Calculated properties

[DFT-r2SCAN] BaNb2O6 [P4], (120) surface (remark: may be polar): γ_surf = 1.04 J m-2
[DFT-r2SCAN] MoSi2 [Pnma], (1 0 1) slab: γ_surf = 2.37 J m-2
[DFT-r2SCAN] Mo2ThMnMg2Ba6O18 [Immm]: mean atomic volume = 14.0 Å³ per atom
[r2SCAN+rVV10] ThLa2 [Immm]: elastic shear modulus = 18 GPa, modulus of elasticity = 46 GPa
[DFT-HSE06] Fe2YGdO6 [Pmc2_1] (remark: the magnetic order is undecided): net magnetic moment μ = 0.00 μB/atom
[DFT-r2SCAN] Sc2CS [P6_3/mmc]: mass per unit volume = 3.62 g/cm³, ΔE vs. competing phases = 7 meV atom⁻¹, atomization energy per atom = 6.20 eV atom⁻¹
[DFT-r2SCAN] ThRu2Si2 [Fddd]: net magnetic moment μ = 0.00 μB/atom
[DFT (LDA)] hexagonal GaInO3 [P6_3/mmc]: mean atomic volume = 11.2 Å³ per atom; vs experiment: volume 11.42 Å³/atom (diffraction)
[DFT-r2SCAN] SnZnP2 [Cm]: high-frequency dielectric constant ε_∞ (r2SCAN) = 11.04; vs experiment: SnZnP2 (disordered zincblende, F-43m): electronic permittivity 8.3 (300 K)
[r2SCAN+rVV10] BiLaO2Te [I4mm], (1 0 3) slab: γ_surf = 0.78 J m-2
[r2SCAN+rVV10] Bi2PbO4 [C2/m], (1 1 0) slab (remark: perhaps lowered by a distortion): γ_surf = 0.22 J m-2
[r2SCAN+rVV10] EuGe15SiTe31 [P1]: bulk elastic modulus = 17 GPa
[DFT-HSE06] ZnSCl2 [C2]: theoretical lowest direct bandgap = 4.18 eV
[r2SCAN+rVV10] W4V5Bi4TlO32 [P1]: mean atomic volume = 12.7 Å³ per atom
[DFT-r2SCAN] Pd4Si [Cmmm], (1 1 0) slab: γ_surf = 1.47 J m-2
[DFT-HSE06] wurtzite-stannite Cu2ZnGeS4 [Pmn21]: ΔE_f = -0.58 eV atom⁻¹